Computed values

Calculations on Ni3Ta2 (P4/nmm) (-1% biaxial strain in the (001) plane) with DFT-r2SCAN yield a density of states within about 0.2 eV of the Fermi level of 0.435 states/eV per atom, an energy relative to the unstrained cell of 3.309 meV/atom and a mean in-plane stress, positive in tension of -3.806 GPa.

With optB88-vdW, we obtain for CrF6Nb (P4/mmm) (spins ferromagnetic) (remark: doubtful: the cell isn't fully relaxed) a net magnetic moment of 0.25 μB/atom.

Calculations on Br6SbSnTl (P312) (-2.4% biaxial strain in the (0001) plane) with DFT-HSE06 yield a volume of 39.0 Å³/atom.

Calculations on Al3Co2 (P-3m1) with RPA@r²SCAN yield a formation energy of -0.36 eV/atom.

With WC, we obtain for AgCo (P4/mmm) a calculated band gap of 0.00 eV.

With r²SCAN+SOC, we obtain for baddeleyite-type NOTa (at 20 GPa) a calculated smallest direct gap of 2.451 eV. As measured, NOTa (P21/c) at ambient pressure has a smallest direct gap of 2.67 eV (powder, optical).

Calculations on Cu3Pt4 (I4/mmm) with DFT-HSE06 yield a density of states within about 0.2 eV of the Fermi level of 0.527 states/eV per atom.

Calculations on C20H10F8O4 (P-1) with rVV10 yield a formation energy of -0.59 eV/atom.

With DFT-r2SCAN, we obtain for O12Sc6W (R-3) (at 4.5 GPa) a calculated smallest direct gap of 3.725 eV.

Calculations on TeZr3 (I-4) with HISS yield a density of states within about 0.4 eV of the Fermi level of 0.523 states/eV per atom.

With DFT-PBEsol, we obtain for WMnFeAl (F-43m) (remark: without LO-TO splitting) a highest zone-center phonon frequency of 359 cm-1.

With DFT-r2SCAN, we obtain for WAlO4 (Cmmm) (-1.5% uniaxial strain along [010]) a longest distance from Al to its first shell of neighbours of 1.904 Å and a mean transverse strain of 0.342 %.

With PET-OMat-S (machine-learned potential), we obtain for TaVGe (Imma) a volume of 15.3 Å³/atom.

Calculations on BaK2MnO8V2 (P-3m1) (+1% biaxial strain in the (11-20) plane) with MACE-MPA-0 (machine-learned potential) yield a volume of 15.8 Å³/atom. When unstrained BaK2MnO8V2 (P-3m1) is measured, the volume is 15.02 Å³/atom (293 K, diffraction).

With PET-OMat-S (machine-learned potential), we obtain for ZrIrAs (P4/nmm) (remark: without LO-TO splitting) a highest zone-center phonon frequency of 255 cm-1.

Calculations on Au8InSn2 (C2/m) with DFT-PBEsol yield a formation energy of -0.07 eV/atom.